Simulation summary

Calculations on intermetallic VNi₂Zn (P4/mmm, No. 123) with PET-OMat-S (machine-learned potential) yield a bulk modulus of 168 GPa.
With PBEsol, we obtain for intermetallic TaCo₂ (P1̄, No. 2) a volume of 12.4 Å³/atom. When TaCo2 (Fd-3m) is measured, the volume is 12.59 Å³/atom (diffraction).
With PBEsol, we obtain for LaSi₂NbO₈ (I4̄m2, No. 119) a static dielectric constant of 17.6.
Calculations on YSc6GaN8 (Cmmm) with PBEsol yield a bulk modulus of 205 GPa.
Calculations on intermetallic Mo₂Co₃Ni (P6̄m2, No. 187) with PBEsol (remark: doubtful) yield a volume of 12.1 Å³/atom.
With r2SCAN, we obtain for the calcium palladium telluride CaPdTe (P6̄m2, No. 187) a density of states within about 0.2 eV of the Fermi level of 0.188 states/eV per atom, a mean Fermi velocity of 3.833 10⁵ m/s, a Drude plasma energy (mean over directions) of 1.824 eV, a Drude plasma energy (in the basal plane) of 1.921 eV, a Drude plasma energy (along c) of 1.614 eV and a resistivity times mean free path, ρλ (mean over directions) of 69.32 10⁻¹⁶ Ω m².
With LDA, we obtain for Na₂LaBiTeS₃ (Pm, No. 6) a volume of 25.2 Å³/atom.
With r2SCAN, we obtain for NaBaCaAgBr₆ (R3, No. 146) (remark: doubtful) a hole mass (harmonic mean over directions) of 2.785 m_e.